Simulation summary

## Na3BP2 (P21/c, #14), compare: mixture
PBEsol results
V0 (PBEsol): 22.51 Å³ per atom
PBEsol formation energy: -0.292 eV/atom
expt.: volume = 23.12 Å³/atom (diffraction)

## cubic antiperovskite Ca3AuN, compare: mixture
PBEsol results
V0 (PBEsol): 21.66 Å³ per atom
PBEsol formation energy: -0.782 eV/atom
expt.: volume = 22.42 Å³/atom (diffraction)

## NdMo6Te8 (R-3), compare: mixture
PBEsol results
remark: 4f levels left out
V0 (PBEsol): 23.97 Å³ per atom
PBEsol formation energy: -0.398 eV/atom

## ZrTa2B4 (Immm, #71), compare: mixture
PBEsol results
V0 (PBEsol): 10.64 Å³ per atom
PBEsol formation energy: -0.943 eV/atom

## Sc2O (I41/amd, #141), compare: mixture
PBEsol results
V0 (PBEsol): 15.12 Å³ per atom
PBEsol formation energy: -2.090 eV/atom

## ZnAlPS (R3m, #160), compare: mixture
PBEsol results
V0 (PBEsol): 19.82 Å³ per atom
PBEsol formation energy: -0.706 eV/atom

## Li2NiGa (F-43m, #216), compare: mixture
PBEsol results
V0 (PBEsol): 12.19 Å³ per atom
PBEsol formation energy: -0.279 eV/atom

## pseudobrookite CoTi2O5, compare: mixture
PBEsol results
V0 (PBEsol): 11.16 Å³ per atom
PBEsol formation energy: -2.502 eV/atom
PBEsol max. site moment: 2.30 Bohr magnetons

## D03 Fe3Al, compare: structure
PBEsol results
V0 (PBEsol): 11.34 Å³ per atom
PBEsol formation energy: -0.164 eV/atom
PBEsol max. site moment: 2.33 Bohr magnetons
expt.: formation enthalpy = -78 kJ/mol (assessed experimental data)

## MoIn4 (Im-3m, #229), compare: elements
PBEsol results
V0 (PBEsol): 25.15 Å³ per atom
PBEsol formation energy: 0.034 eV/atom